Simulation summary

## monoclinic K2ReI4Cl2 in C2/m
r2SCAN+rVV10 results
nearest neighbours (Re–Cl): 2.36 Å
nearest neighbours (Re–I): 2.74 Å
nearest neighbours (K–Cl): 3.20 Å

## RbCeS2 in R-3m
r2SCAN+rVV10 results
field gradient Vzz (Rb): -5.04 ×10²¹ V/m²
field gradient's asymmetry (Rb): 0.00
quadrupole coupling size (Rb): 16.3 MHz
highest NQR line (Rb): 8.14 MHz
field gradient Vzz (S): 0.29 ×10²¹ V/m²
field gradient's asymmetry (S): 0.00

## tetragonal intermetallic SmAu2Al2 in P4/nmm
r2SCAN results
mean Bader charge (Sm): 1.63 e
mean Bader charge (Au): -2.49 e
mean Bader charge (Al): 1.67 e

## monoclinic yttrium platinum boride (YPt2B2) in C2/c
r2SCAN results
states at Fermi level with spin-orbit coupling: 0.39 per eV per atom
cohesive energy with spin-orbit coupling: 6.17 eV/atom

## hexagonal intermetallic SrPd2Ag3 in P6/mmm
r2SCAN results
plasma frequency: 5.39 eV
rms Fermi velocity: 8.86 ×10⁵ m/s
resistivity times mean free path: 15.8 ×10⁻¹⁶ Ω m²
lowest plasma frequency: 5.31 eV
highest plasma frequency: 5.54 eV
resistivity times mean free path along best axis: 14.6 ×10⁻¹⁶ Ω m²

## orthorhombic scandium nickel silicide (Sc3Ni2Si4) in Pnma
r2SCAN results
remark: metallic, and in good metals electrons carry most of the heat
bulk over shear modulus: 1.63
longitudinal sound speed: 7.30 km/s
transverse sound speed: 4.24 km/s
mean sound speed: 4.70 km/s
Debye temperature: 564 K
minimum lattice thermal conductivity: 1.4 W/(m K)

## hexagonal intermetallic UCoSn in P-62m
r2SCAN results
magnetisation: 0.42 T
spin polarisation at Fermi level: 60 %
experiment: saturation moment per atom = 0.4033 μB

## tetragonal gold fluoride (Au2F) in P4/nmm
r2SCAN results
calculated band gap with spin-orbit coupling: 0.00 eV

## monoclinic ThVO4Br in C2/m
HSE06 results
calculated least direct gap: 3.01 eV
calculated band gap with spin-orbit coupling: 2.84 eV
calculated least direct gap with spin-orbit coupling: 2.98 eV

## YScPdAu in Amm2
r2SCAN results
elastic constant (C44): 18.5 GPa
elastic constant (C55): 31.8 GPa
elastic constant (C66): 44.6 GPa

## tI32-BaGe3
r2SCAN results
wavelength (dip in reflectance): 440 nm
reflectance (dip in reflectance): 52 %

## rhombohedral yttrium scandium selenide (Y5Sc3Se8) in R-3m
r2SCAN results
unscreened plasma energy of free electrons: 5.58 eV
lowest plasmon: 2.69 eV
width of clear window above plasmon: 0.00 eV
plasmonic quality −ε1/ε2 at 633 nm: 1.9
sunlight absorbed by an opaque piece: 33 %
daylight through a 10 nm film: 77 %

## orthorhombic zirconium tin fluoride (ZrSn3F10) in Cmcm
HSE06 results
calculated band gap: 5.12 eV

## tetragonal intermetallic Ca2Rh3CuSn4 in P-4m2
r2SCAN results
energy of formation: -0.54 eV per atom

## orthorhombic yttrium niobium rhodium antimonide (YNbRh2Sb2) in Pmn2_1
r2SCAN results
elastic constant (C44): 59.3 GPa
elastic constant (C55): 62.3 GPa
elastic constant (C66): 58.1 GPa

## rhombohedral Rb3In(OH)6 in R-3c
r2SCAN results
electrons per atom (filled shells, Rb 4p): 6.0
band centre from the valence band top (filled shells, Rb 4p): -8.70 eV
electrons per atom (filled shells, In 5s): 0.6
band centre from the valence band top (filled shells, In 5s): -4.37 eV
electrons per atom (filled shells, In 5p): 0.8
band centre from the valence band top (filled shells, In 5p): -2.89 eV

## monoclinic intermetallic MgNb2Rh3Bi3 in Cc
HSE06 results
calculated least direct gap: 1.27 eV
calculated band gap with spin-orbit coupling: 1.21 eV
calculated least direct gap with spin-orbit coupling: 1.21 eV

## monoclinic cesium uranium tungsten oxide (Cs2UW3O12) in P2/m
r2SCAN+U results
magnetisation: 0.039 T
spin polarisation at Fermi level: 99 %

## beta-HfNBr
r2SCAN results
r2SCAN gap without the coupling: 2.13 eV

## Ba3Pd4Bi2 in C2/m
r2SCAN+rVV10 results
states at Fermi level with spin-orbit coupling: 0.24 per eV per atom

## tetragonal intermetallic Ti4MnPd15 in P4/mmm
r2SCAN results
site moments (Mn): 4.24 μB

## C6H8N4S in C2/c
HSE06 results
calculated band gap: 3.90 eV

## monoclinic tantalum molybdenum carbide (TaMoC) in C2/m
r2SCAN results
volume: 13.2 Å³ per atom

## Fe5B2 in Cmmm
r2SCAN results
plasma frequency: 4.04 eV
rms Fermi velocity: 4.11 ×10⁵ m/s
resistivity times mean free path: 14.3 ×10⁻¹⁶ Ω m²
lowest plasma frequency: 3.50 eV
highest plasma frequency: 4.53 eV
resistivity times mean free path along best axis: 11.4 ×10⁻¹⁶ Ω m²